Computed values

Formula & Symmetry & Case & Theory & Remark & Result & measured \\
\hline
Nb₂Mo₂Cr₆CoNi & P2/m, #10 & - & HSEsol & - & cell volume per atom 12.5 Å³/atom & - \\
Zn₆Hg₂S₆TeSe & Imm2, #44 & -0.8% biaxial strain in the (001) plane & r2SCAN & - & cell volume per atom 22.4 Å³/atom & - \\
alpha-PbO2-type SnO₂ & Pbcn, #60 & - & PBEsol+SOC & - & calculated direct gap E_g,dir 1.275 eV & SnO2 (Pbcn): band gap 3.74 eV (film, optical transmission) \\
Ta₆AlGaP & P-6, #174 & - & MACE-MPA-0 (machine-learned potential) & without LO-TO splitting & maximum zone-center phonon frequency (no LO-TO splitting) 358 cm⁻¹ & - \\
Sn₂C₃ & Imma, #74 & - & r2SCAN+D3(BJ)-ATM & doubtful: the k-mesh, or the interpolation on it, may be too coarse & mean density of states in a window of roughly ±0.2 eV centred on E_F 0.324 states/eV per atom & - \\
Sn₃Sb & I-42d, #122 & - & rVV10 & doubtful: it includes the strain energy of another functional's geometry & formation energy from the elements 0.05 eV/atom & - \\
WCoGe & Pnma, #62 & - & LAK & - & mean density of states in a window of roughly ±0.4 eV centred on E_F 0.617 states/eV per atom & - \\
ordered Mg₀.₅Hg₀.₅S & P3m1, #156 & - & SCAN+rVV10 & - & formation energy from the elements -0.93 eV/atom & - \\
Ni₂Ag₂In₅Bi & P3m1, #156 & +3% biaxial strain in the (0001) plane & PBEsol & - & mean density of states in a window of roughly ±0.2 eV centred on E_F 0.432 states/eV per atom; E_strain 11.80 meV per atom; average in-plane stress (tensile positive) 3.040 GPa & - \\
Nb2TaVGe2 & Immm & - & LDA (VWN) & - & mean density of states in a window of roughly ±0.2 eV centred on E_F 0.633 states/eV per atom & - \\
ZrWCoSi₂ & I-4m2, #119 & - & PBEsol & - & net magnetic moment μ 0.23 μ_B/atom & - \\
Zn₃SSe₂ & P3m1, #156 & - & HSE06 & doubtful: it includes the strain energy of another functional's geometry & formation energy from the elements -0.88 eV/atom & - \\
Ti₂ZrMoS₈ & P2/m, #10 & - & HSEsol & - & net magnetic moment μ 0.13 μ_B/atom & - \\
SnNbPt₂Se₈ & P2/m, #10 & - & r2SCAN+rVV10 & - & Nb-site bond length averaged over the 6 nearest neighbours 2.615 Å & - \\
Zr2CuAsP & P3m1 & - & v2-sregTM & - & mean density of states in a window of roughly ±0.2 eV centred on E_F 0.462 states/eV per atom & - \\
Fe4CuPd2Ni & P4/mmm & - & PBEsol+SOC & - & net magnetic moment μ 1.53 μ_B/atom & - \\
ordered In₀.₆₂₅Ga₀.₃₇₅N & C222, #21 & - & PBEsol & - & strong-absorption edge at α = 10 × 10⁴ cm⁻¹ 2.812 eV; reflectivity at 589 nm 29.57 %; n(589 nm) 3.364; k at 589 nm 0.246; n(193 nm) 1.583; k at 193 nm 2.176 & - \\
Mo₅Ru & P4/mmm, #123 & - & r2SCAN & - & cell volume per atom 15.4 Å³/atom & - \\
rhombohedral BiFeO₃ & R3c, #161 & - & HISS & - & net magnetic moment μ 0.00 μ_B/atom & BiFeO3 (perovskite): saturation moment per atom 0.01 μB (in a saturating field, 5 K, weak ferromagnetism of canted antiferromagnet, epitaxial film, SQUID magnetometry) \\
Ga₂Al₃B₃N₈ & P-6m2, #187 & - & rev-vdW-DF2 & - & calculated bandgap 1.04 eV & - \\
Nb₆V & C2/m, #12 & - & PET-OMat-S (machine-learned potential) & without LO-TO splitting & maximum zone-center phonon frequency (no LO-TO splitting) 204 cm⁻¹ & - \\
Y₂Mn₃NiSi₄ & P-4m2, #115 & - & HSE06 & doubtful & cell volume per atom 16.9 Å³/atom & - \\
Ti₂Ag₃ & P4/nmm, #129 & - & PET-OMat-S (machine-learned potential) & - & G_Hill 29.06 GPa; Young's modulus (Voigt–Reuss–Hill average) 80.16 GPa; relative total energy (I4/mmm phase taken as zero) -71.98 meV per atom; isotropic Poisson ratio (VRH) 0.379 & - \\
MgCdCo2Ni2In2 & P-4m2 & at 8 GPa & SevenNet-l3i5 (machine-learned potential) & - & cell volume per atom 14.2 Å³/atom & - \\
MgHg₂SSe₂ & P3m1, #156 & on the lattice of MgCd2SSe2 & HSE06 & - & calculated bandgap 0.00 eV & - \\
In₂AlSb₃ & I4/mmm, #139 & +3% uniaxial strain along [110] & PBEsol & - & cell volume per atom 26.5 Å³/atom & - \\
MgCdSn₄O₆ & Pm, #6 & +1% biaxial strain in the (001) plane & MACE-MPA-0+D3(BJ) (machine-learned potential) & - & E_strain 0.355 meV per atom; average in-plane stress (tensile positive) 0.338 GPa & - \\
ScPt5Sb & P4/mmm & +3.6% uniaxial strain along [100] & HSE06 & - & calculated bandgap 0.00 eV & - \\
Ag3CuRu2 & Amm2 & -0.75% biaxial strain in the (001) plane & PBEsol & - & net magnetic moment μ 0.00 μ_B/atom & - \\
K2SnBr6 & I4/m & - & LDA & - & cell volume per atom 29.3 Å³/atom & - \\
CoNi₅ & P4/mmm, #123 & +1% biaxial strain in the (001) plane & optB86b-vdW & - & mean density of states in a window of roughly ±0.2 eV centred on E_F 1.411 states/eV per atom; electron spin polarization in an energy window around E_F -76.31 %; maximum site-projected spin moment 1.660 μB & - \\
HfRu₂Cu & P4/mmm, #123 & - & LDA & - & mean density of states in a window of roughly ±0.2 eV centred on E_F 1.107 states/eV per atom; average Fermi velocity 3.417 10⁵ m/s & - \\